First-principles data

1. manganese(II) telluride in Cmc2₁, #36, +0.8% uniaxial strain along [100]: PBEsol lattice constant a 4.415 Å, lattice constant b 7.347 Å, lattice constant c 7.163 Å, density 5.218 g/cm³, mean distance to the nearest neighbour 2.655 Å, shortest distance from Te to its first shell of neighbours 2.655 Å [lab value: unstrained MnTe (hexagonal, P63/mmc): density 6 g/cm³ (298 K)]
2. Ag3PdNi in P2/m, at 16 GPa: PBEsol lattice constant a 4.672 Å, lattice constant b 2.701 Å, lattice constant c 10.99 Å, density 11.82 g/cm³, mean distance to the nearest neighbour 2.619 Å, shortest distance from Ag to its first shell of neighbours 2.569 Å
3. Ba2 Bi1 O6 Ta1 in C2/m, #12, -2% uniaxial strain along [001]: r²SCAN lattice constant a 10.42 Å, lattice constant b 6.103 Å, lattice constant c 5.987 Å, density 8.057 g/cm³, mean distance to the nearest neighbour 2.161 Å, shortest distance from O to its first shell of neighbours 1.989 Å
4. spinel magnesium orthogermanate, at 6 GPa: PBEsol lattice constant a 8.171 Å, density 4.511 g/cm³, mean distance to the nearest neighbour 1.851 Å, shortest distance from Mg to its first shell of neighbours 2.039 Å, longest distance from Mg to its first shell of neighbours 2.039 Å, change in volume -3.217 % [lab value: Mg2GeO4 (spinel, Fd-3m) at ambient pressure: a = 8.255 Å, density 4.389 g/cm³ (single crystal, 298 K)]
5. Au1 Cu1 Pd4 in P4/mmm, #123: r²SCAN lattice constant a 2.784 Å, lattice constant c 11.45 Å, density 12.85 g/cm³, mean distance to the nearest neighbour 2.690 Å
6. Ca1 Se3 Sn2 in P3̄m1, #164: HSE06 lattice constant a 4.251 Å, lattice constant c 10.47 Å, density 5.212 g/cm³, mean distance to the nearest neighbour 2.999 Å
7. B3NP2 in Imm2: PBEsol lattice constant a 2.991 Å, lattice constant b 9.011 Å, lattice constant c 4.234 Å, density 3.154 g/cm³, mean distance to the nearest neighbour 1.714 Å
8. As1 Ga4 In3 P6 in R3m, #160, +3% biaxial strain in the (0001) plane: HSE06 lattice constant a 4.137 Å, lattice constant c 68.18 Å, density 4.358 g/cm³, mean distance to the nearest neighbour 2.437 Å, shortest distance from As to its first shell of neighbours 2.514 Å, longest distance from As to its first shell of neighbours 2.641 Å
9. MgSiP2 in Cm: HSE06 lattice constant a 12.70 Å, lattice constant b 3.773 Å, lattice constant c 7.041 Å, density 2.272 g/cm³, mean distance to the nearest neighbour 2.287 Å, β of the conventional cell 97.76 ° [lab value: MgSiP2 (chalcopyrite, I-42d): density 2.3 g/cm³ (298 K, X-ray)]
10. Y3Au2Ga in P4/mmm: r²SCAN lattice constant a 3.571 Å, lattice constant c 10.81 Å, density 8.798 g/cm³, mean distance to the nearest neighbour 3.091 Å
11. Al2 Ga1 N3 in Imm2, #44, +1.5% uniaxial strain along [001]: r²SCAN lattice constant a 3.106 Å, lattice constant b 9.317 Å, lattice constant c 4.475 Å, density 4.250 g/cm³, mean distance to the nearest neighbour 1.899 Å, shortest distance from Ga to its first shell of neighbours 1.951 Å
12. Pd3Si2 in R-3m, +2.4% biaxial strain in the (0001) plane: r²SCAN lattice constant a 2.958 Å, lattice constant c 29.14 Å, density 8.471 g/cm³, mean distance to the nearest neighbour 2.466 Å, shortest distance from Pd to its first shell of neighbours 2.436 Å, longest distance from Pd to its first shell of neighbours 2.958 Å
13. Al2 Ir1 Ru2 Ti1 in Cmmm, #65: r²SCAN lattice constant a 4.291 Å, lattice constant b 12.64 Å, lattice constant c 3.033 Å, density 10.02 g/cm³, mean distance to the nearest neighbour 2.588 Å
14. O3-type sodium ferrite: HSE06 (remark: not the ground state) lattice constant a 3.019 Å, lattice constant c 16.10 Å, density 4.346 g/cm³, mean distance to the nearest neighbour 2.130 Å, mean distance from Na to its 6 nearest neighbours 2.368 Å [lab value: a = 3.022, c = 16.074 Å (O3-type layered, powder, hexagonal setting, crystallographic value from earlier work); NaFeO2 (phase not stated): density 4.05 g/cm³]
15. ClF in P21/c, at 6 GPa: HSE06+D3 lattice constant a 5.884 Å, lattice constant b 3.692 Å, lattice constant c 5.821 Å, density 2.946 g/cm³, mean distance to the nearest neighbour 1.626 Å, shortest distance from Cl to its first shell of neighbours 1.626 Å
16. Be2 Li1 Na1 Sb2 in P3̄m1, #164: PBEsol lattice constant a 4.129 Å, lattice constant c 7.886 Å, density 4.158 g/cm³, mean distance to the nearest neighbour 2.628 Å, shortest distance from Be to its first shell of neighbours 2.478 Å, longest distance from Be to its first shell of neighbours 2.788 Å
17. PbZnS2 in Pmn21, at 1 GPa: r²SCAN lattice constant a 3.917 Å, lattice constant b 11.47 Å, lattice constant c 4.491 Å, density 5.540 g/cm³, mean distance to the nearest neighbour 2.470 Å
18. Cl4 Cu1 Ga1 in I4̄, #82: r²SCAN lattice constant a 5.460 Å, lattice constant c 10.14 Å, density 3.022 g/cm³, mean distance to the nearest neighbour 2.217 Å, shortest distance from Ga to its first shell of neighbours 2.197 Å, longest distance from Ga to its first shell of neighbours 2.197 Å
19. gallium(II) sulfide in R3̄m, #166: HSE06+D3 lattice constant a 3.592 Å, lattice constant c 23.70 Å, density 3.830 g/cm³, mean distance to the nearest neighbour 2.330 Å, shortest distance from S to its first shell of neighbours 2.330 Å, longest distance from S to its first shell of neighbours 2.330 Å [lab value: a = 3.605, c = 23.45 Å (3-layer polytype, powder X-ray diffraction); GaS (hexagonal, P63/mmc): density 3.75 g/cm³]
20. Be1 Te2 Zn1 in P4̄m2, #115, +0.8% uniaxial strain along [110]: r²SCAN lattice constant a 4.165 Å, lattice constant c 5.909 Å, density 5.340 g/cm³, mean distance to the nearest neighbour 2.521 Å, shortest distance from Te to its first shell of neighbours 2.486 Å, longest distance from Te to its first shell of neighbours 2.624 Å
21. Ca5 Se4 Te1 in Immm, #71, at 1.5 GPa: r²SCAN lattice constant a 4.213 Å, lattice constant b 5.985 Å, lattice constant c 21.11 Å, density 4.017 g/cm³, mean distance to the nearest neighbour 2.943 Å, shortest distance from Te to its first shell of neighbours 2.993 Å
22. A15-type V₃Ge: r²SCAN lattice constant a 4.736 Å, density 7.046 g/cm³, mean distance to the nearest neighbour 2.438 Å, shortest distance from V to its first shell of neighbours 2.368 Å, longest distance from V to its first shell of neighbours 2.900 Å [lab value: a = 4.769 Å (beta-W type (A15), X-ray diffraction)]
23. Ge1 Si2 Sn2 in R3m, #160, -1.6% uniaxial strain along [0001]: r²SCAN lattice constant a 4.215 Å, lattice constant c 50.76 Å, density 4.672 g/cm³, mean distance to the nearest neighbour 2.494 Å, shortest distance from Ge to its first shell of neighbours 2.373 Å, longest distance from Ge to its first shell of neighbours 2.601 Å
24. Au1 Mg1 Rb1 S2 in Cmme, #67: HSE06 lattice constant a 6.424 Å, lattice constant b 13.97 Å, lattice constant c 5.890 Å, density 4.659 g/cm³, mean distance to the nearest neighbour 2.574 Å
25. Au2 Ga1 In1 Se1 Te3 in P1, #1, at 6 GPa: r²SCAN lattice constant a 6.063 Å, lattice constant b 6.364 Å, lattice constant c 7.000 Å, density 8.301 g/cm³, mean distance to the nearest neighbour 2.533 Å, mean distance from the Au site to its first shell of neighbours 2.797 Å
26. Cd1 Se2 Te6 Zn7 in Pmm2, #25: r²SCAN lattice constant a 4.286 Å, lattice constant b 8.584 Å, lattice constant c 12.09 Å, density 5.575 g/cm³, mean distance to the nearest neighbour 2.596 Å, shortest distance from Cd to its first shell of neighbours 2.781 Å
27. Ni2CuAl3 in Cmmm, at 10 GPa: r²SCAN lattice constant a 3.998 Å, lattice constant b 12.00 Å, lattice constant c 2.861 Å, density 6.335 g/cm³, mean distance to the nearest neighbour 2.439 Å, shortest distance from Al to its first shell of neighbours 2.430 Å
28. N1 Ti2 Zn1 in P6₃/mmc, #194, -1% biaxial strain in the (0001) plane: r²SCAN lattice constant a 2.974 Å, lattice constant c 13.40 Å, density 5.663 g/cm³, mean distance to the nearest neighbour 2.245 Å, shortest distance from N to its first shell of neighbours 2.060 Å, longest distance from N to its first shell of neighbours 2.060 Å
29. TiTaAl2 in Pmmm: PBEsol lattice constant a 2.814 Å, lattice constant b 4.065 Å, lattice constant c 5.610 Å, density 7.318 g/cm³, mean distance to the nearest neighbour 2.795 Å
30. InAl2PAs2 in I-4m2: r²SCAN lattice constant a 4.060 Å, lattice constant c 17.25 Å, density 4.082 g/cm³, mean distance to the nearest neighbour 2.458 Å, shortest distance from As to its first shell of neighbours 2.453 Å, longest distance from As to its first shell of neighbours 2.604 Å
31. 1T-palladium diselenide in P3̄m1, #164: r²SCAN lattice constant a 3.758 Å, lattice constant c 5.030 Å, density 7.134 g/cm³, mean distance to the nearest neighbour 2.527 Å, shortest distance from Pd to its first shell of neighbours 2.527 Å, longest distance from Pd to its first shell of neighbours 2.527 Å [lab value: PdSe2 (distorted pyrite-type orthorhombic, Pbca): density 6.77 g/cm³]
32. SnGe2Se6 in C2/c: r²SCAN lattice constant a 13.58 Å, lattice constant b 13.66 Å, lattice constant c 6.272 Å, density 4.658 g/cm³, mean distance to the nearest neighbour 2.384 Å, β of the conventional cell 115.3 °